Computed values

1. Cu3PSe4 [Pmn21]: DD-r²SCANH with spin-orbit coupling theoretical electronic band gap 0.8 eV [experiment: band gap 1.35 eV (optical band gap)]
2. CdIn39Bi39O [Pm], (001) facet: RPBE hydrogen adsorption energy calculated with the RPBE functional -0.53 eV, RPBE Ead(OH) 0.33 eV, RPBE adsorption energy of H relative to that of OH -0.87 eV
3. Ba2VS4 [Pnma], (001) surface, slab: large: the study of adsorption in HSE06 (starting from r²SCAN's structures) hybrid-DFT (HSE06) adsorption energy for *H -0.13 eV
4. CoTeS [Pca2_1]: DFT (r2SCAN) mass per unit volume 6.80 g/cc, decomposition energy (negative if stable) 112 meV per atom, cohesive energy 3.56 eV per atom, DOS(EF) 0.27 per eV per atom
5. Be4Ga4SbAs3Te4 [P222_1]: r²SCAN+rVV10 net magnetization 0.0 μ_B/atom
6. La2CoN2 [I4/mmm]: DFT (r2SCAN) mass per unit volume 7.03 g/cc, decomposition energy (negative if stable) 57 meV per atom, cohesive energy 5.60 eV per atom, DOS(EF) 0.34 per eV per atom
7. Ta7PtB8 [Pmmm]: DFT (r2SCAN) mean atomic volume 11 Å^3/atom
8. LaLuTeO6 [P2_12_12_1]: DFT (r2SCAN) K0 136 GPa
9. SrO3 [Aea2]: G0W0 from r²SCAN (with r²SCAN's spin-orbit coupling added) theoretical lowest direct G₀W₀ quasiparticle gap including SOC 5.84 eV, theoretical direct QP gap minus fundamental QP gap (G_0W_0, SOC included) 0.00 eV
10. V3W13SnAs [I4mm]: DFT (r2SCAN) (remark: the magnetic order is undecided) maximum magnetic moment on an individual atom 1.02 μB, saturation magnetization 0.06 T, unsigned degree of spin polarisation at EF 8 %, magnetic energy difference ΔE = E_other − EFM (lowest-energy other order) 0.0 meV per magnetic atom
11. Cs2CuNbTe4 [Fddd]: hybrid DFT (HSE06) theoretical electronic band gap 1.4 eV
12. MoSbAsTe2 [P3m1]: HSE06+D3 mass per unit volume 7.53 g/cc, decomposition energy (negative if stable) 164 meV per atom
13. Nb4VS4 [I4/m]: DFT (r2SCAN) mean atomic volume 17 Å^3/atom
14. KSnAs [P-3m1], face: (0 0 1): r²SCAN+rVV10 (remark: with most of the surface rearranged) area fraction of {0001} facets in the Wulff shape 15 %
15. In2SnO5 [Pnma], (013) facet: DFT (r2SCAN) surface energy γ 1.0 J/m²
16. FeCo3Pt2 [P2/c]: DFT (r2SCAN) formation enthalpy -0.1 eV per atom
17. Mg3CdV2F12 [Cmm2], (010) facet: r²SCAN+U surface energy γ 0.7 J/m²
18. Ni6IrCu [Fm-3m], H_i center: DFT (r2SCAN) H–host binding energy for a single guest atom -0.08 eV, ΔV_rel(H_i) 1.2 Å³, change in total cell magnetisation on addition of one hydrogen atom -1.3 μB, net magnetic moment reduction caused by one added H atom 1.30 μB
19. La2Ti3O9 [P-3c1]: DFT (r2SCAN) net magnetization 0.0 μ_B/atom
20. PaMnGe [Pnma]: DFT (r2SCAN) shear modulus G 59 GPa, modulus of elasticity in tension 148 GPa
21. ZrNbSi [I4/mmm]: DFT (r2SCAN) formation enthalpy -0.8 eV per atom
22. double perovskite Ca2AlTaO6, Cu_i center: the study of a defect (r²SCAN, against HSE06's band edges) defect formation energy at mid-gap under the most favorable growth conditions 4.07 eV, E_f(Cu_i) at EF = E_VBM + Eg/2 with μ_Cu at its elemental value 4.07 eV
23. ZnAl2GeN4 [I-42m], (110) facet: G0W0 from r²SCAN, with the vacuum from r²SCAN one-shot GW electron affinity at the most stable facet 2.88 eV, G0W0 ionization potential of the most stable surface 7.51 eV
24. RbSr5Cr8P8 [Cm]: r²SCAN+rVV10 net magnetization 0.0 μ_B/atom